| compound | symmetry | system | functional | remark | result | observed |
|---|---|---|---|---|---|---|
| Fe7Ir | I4/mmm | neutral Ir vacancy, 32-atom cell | r2SCAN+SOC | - | density of states within about 0.4 eV of the Fermi level 0.707 states/eV per atom; net spin moment of the cell 79.53 μB; largest spin moment on one atom 2.915 μB; largest orbital moment on one atom, in size 0.066 μB | - |
| CsCl-type SmTl(110) surface | - | 8.2 Å film | PBEsol | - | density of states within about 0.2 eV of the Fermi level 5.293 states/eV per atom; spin polarisation near the Fermi level 87.07 %; largest spin moment on one atom 5.784 μB | - |
| RhCu4 | I4/m | neutral Rh vacancy, 30-atom cell, Rh-rich | PBEsol | - | formation energy 0.85 eV | - |
| ferroelectric lithium metatantalate | R3c, rhombohedral | Rh_Li defect, 1 in 8 | r²SCAN | - | net spin moment of the cell 2 μB; largest spin moment on one atom 1.654 μB | - |
| tetragonal calcium dichloride(101) surface | - | 10.4 Å film | HSE06 | doubtful: the cells may differ in a second way, such as a distortion that only some of them made, so their differences needn't come from the stated change | surface energy 0.31 J/m2 | - |
| zinc carbodiimide | C2, monoclinic | Ge_N defect, 1 in 16 | r²SCAN | - | substitution energy 3.99 eV | - |
| InAl3As4 | P3m1 | - | HSE06 | - | lattice constant a 4.078 Å; lattice constant c 13.42 Å; density 4.255 g/cm³; mean distance to the nearest neighbour 2.479 Å; shortest distance between two atoms 2.452 Å | - |
| W5Si3 | C2/c | Zr substituting for W (15-fold site), 1 in 20 | r²SCAN | - | substitution energy -1.21 eV | - |
| Tl2PtCl4Br2(101) surface | I4/mmm, tetragonal | 5.7 Å film | r²SCAN | - | surface energy 0.08 J/m2 | - |
| Sc6Zn5Sn | Cmmm | - | PET-MAD-S 1.6 (machine-learned potential) | - | bulk modulus 73 GPa | - |
| Ba3Mg4La(110) surface | P4/mmm, tetragonal | 14.6 Å film | HSE06 | - | work function 2.59 eV | - |
| Ru2O5 | C2/c, monoclinic | P_O defect (site 2 of 3), 1 in 20 | SevenNet-0 (machine-learned potential) | - | substitution energy -0.98 eV | - |
| Na3TlI4 | Cmmm, orthorhombic | - | MACE-MPA-0 (machine-learned potential) | - | formation energy -1.24 eV/atom | - |
| ZrNiSi | I4/mmm, tetragonal | - | PET-OMat-S (machine-learned potential) | - | formation energy -0.83 eV/atom | - |
| TlMnAlF6 | P312, trigonal | O_i^× defect, 27-atom cell, from the pure elements | HSE06 | doubtful: it includes the strain energy of another functional's geometry | formation energy 2.08 eV | - |
| RuCo4Al5 | - | (101) film, about 11 Å thick ({510} on the underlying cubic axes), with Ge for the outermost Al | r²SCAN | - | magnetic moment 0.28 μB/atom | - |
| Y6Rh5Ga | Immm | (001) surface, 14.5 Å film | HSE06 | - | work function 3.37 eV | - |
| Ti2WGe2 | P4/mbm, tetragonal | H_i^× defect, 30-atom cell | PBEsol | - | density of states within about 0.4 eV of the Fermi level 0.456 states/eV per atom | - |
| HfTaNb4N6 | P-6m2 | - | PET-OMat-S (machine-learned potential) | - | elastic constant C44 156.8 GPa; Poisson's ratio (Hill average) 0.278 | - |
| V2CoNi2Si4(100) surface | I4mm, tetragonal | 5.7 Å film | r²SCAN | - | density of states within about 0.2 eV of the Fermi level 0.524 states/eV per atom | - |
| Ti4Nb2Ni9 | Cm, monoclinic | - | PET-OMat-S (machine-learned potential) | - | volume 13.1 Å³/atom | - |
| Au2Sb | P63/mmc | - | HSE06 | - | density of states within about 0.4 eV of the Fermi level 0.324 states/eV per atom | - |
| Ga2PAs | P21/m | (010) surface, 9.8 Å film | HSE12 | doubtful: it includes the strain energy of another functional's geometry | surface energy 0.83 J/m2 | - |
| TaWC2 | P-6m2 | (11-20) surface, 5.9 Å film | SOGGA | - | work function 4.33 eV | - |
| Ca2PbBr6 | P-31m, trigonal | - | PET-OMat-S+D3(BJ) (machine-learned potential) | without LO-TO splitting | highest zone-center phonon 204 cm-1 | - |
| Mg3S2Se(010) surface | Immm, orthorhombic | 7.9 Å film | r²SCAN | - | ionization potential 5.25 eV | - |
| CsLi2YBr6 | P1, triclinic | V_Br^× defect (site 6 of 6), 30-atom cell | PBEsol | - | net spin moment of the cell 1 μB; largest spin moment on one atom 0.145 μB | - |
| AgInP2Se6 | P-31c | sheet, 2 layers | HISS | - | calculated smallest direct gap 2.330 eV; hole mass (harmonic mean over directions) 0.579 m_e | - |
| LaRuFeSi2(100) surface | I-4m2, tetragonal | 6.2 Å film | vdW-DF-cx | - | density of states within about 0.2 eV of the Fermi level 0.752 states/eV per atom; spin polarisation near the Fermi level -16.05 %; largest spin moment on one atom 2.052 μB | - |
| scheelite-type calcium molybdenum oxide(001) surface | - | 8.5 Å film | LDA | - | calculated band gap 3.24 eV | bulk CaMoO4 (I41/a): band gap = 3.87 eV (powder, optical band gap) |
| Ta2WCu(110) surface | P4/mmm, tetragonal | 6.9 Å film | r2SCAN+SOC | - | calculated band gap 0.00 eV | - |
| W3S2Se4 | P-6m2 | - | rev-vdW-DF2 | - | volume 20.3 Å³/atom | - |